Calculated properties

HSE06 run on LaSeI (space group Pnma) finished: calculated lowest direct bandgap = 3.899 eV
AM05 run on RbLiPtF6 (space group P312) finished: B0 = 22 GPa
WC run on CsIF2 (space group P63/mmc) finished: atomic volume = 33.0 Å3/atom
PBEsol run on Fe3CoPdCu (space group P3m1) finished: atomic volume = 11.8 Å3/atom
HSEsol run on CuCoSnSe4 (space group Imma), +3% biaxial strain in the (001) plane finished: calculated lowest direct bandgap = 0.851 eV
PBEsol run on Au6AgAl2 (space group Fmmm) finished: atomic volume = 16.5 Å3/atom
optB86b-vdW run on PdCo2PtGe2 (space group Amm2), P = 4.5 GPa finished: average DOS within approximately ±0.4 eV of the Fermi level = 0.736 states/eV per atom, maximum spin magnetic moment on a single atom = 1.106 μB
LAK run on TiPd3Si5 (space group Imm2) (remark: doubtful: it includes the strain energy of another functional's geometry) finished: formation enthalpy = -0.07 eV/atom
PBEsol run on Mn4FeCoAl6 (space group Amm2) finished: average DOS within approximately ±0.4 eV of the Fermi level = 0.783 states/eV per atom, spin polarisation of the electronic states near the Fermi level = -59.75 %, maximum spin magnetic moment on a single atom = 2.064 μB
PET-OMat-S (machine-learned potential) run on Ru3AgCu4 (space group P2/m) (remark: without LO-TO splitting) finished: maximum zone-center phonon frequency (no LO-TO splitting) = 257 1/cm
r²SCAN+D3(BJ) run on C9H9ClO3 (space group P21) finished: atomic volume = 9.9 Å3/atom [measured: volume 10.29 Å³/atom (122 K, diffraction)]
BEEF-vdW run on Co3Ga2Ge (space group Cmmm), spins ferromagnetic finished: average DOS within approximately ±0.4 eV of the Fermi level = 0.520 states/eV per atom, spin polarisation of the electronic states near the Fermi level = 20.91 %, maximum spin magnetic moment on a single atom = 0.557 μB
PET-OMAD-S (machine-learned potential) run on Al5InNP3As2 (space group Pm) finished: B0 = 80 GPa
HSE06 run on chalcopyrite-type ZnSiP2, biaxial ε∥ = -2.4%, (110) plane finished: cell parameter a = 5.380 angstrom, unit cell dimension c = 10.21 angstrom, ρ = 3.494 g/cm^3, mean nearest-neighbour (NN) spacing = 2.252 angstrom, minimum first-shell coordination distance d_min of Zn = 2.338 angstrom, largest Zn–ligand distance in the first coordination shell = 2.369 angstrom [measured: unstrained ZnSiP2 (I-42d): a = 5.4, c = 10.44 Å, density 3.39 g/cm³ (X-ray)]
PBEsol run on InAl4PSb4 (space group I-4), P = 1 GPa finished: atomic volume = 27.4 Å3/atom
r2SCAN run on Y3PdZn2 (space group P4/mmm), -2.4% uniaxial strain along [001] finished: average transverse strain = 0.761 %